Calculated properties

| crystal | symmetry | system | lab value | method | mean atomic volume [Å³ per atom] |
|---|---|---|---|---|---|
| cesium lithium magnesium oxide CsLiMgO2 | C2/m | - | - | DFT (r2SCAN) | 15.3 |
| Hf-Zr-Sn compound HfZrSn | I4mm | - | - | optB88-vdW | 22.6 |
| Y2O2Te | I4/mmm | +0.8% biaxial strain in the (110) plane | - | DFT (r2SCAN) | 19.4 |
| La-Sc-Ga compound LaSc2Ga2 | I4/mmm | - | - | DFT (PBEsol) | 23.3 |
| magnesium lanthanum titanium oxide MgLa2TiO6 | R-3 | - | MgLa2TiO6 (P21/c): volume 12.10 Å³/atom (diffraction) | LDA+U | 11.7 |
| Ti-W compound TiW3 | P2/m | - | - | r2SCAN+D3(BJ)-ATM | 15.7 |
| ordered BaAl1.5In0.5Se2Te2 | Pm | - | - | PET-MAD-S 1.6 (machine-learned potential) | 33.6 |
| CsGeSbI6 | P312 | - | - | MACE-MPA-0 (machine-learned potential) | 52.6 |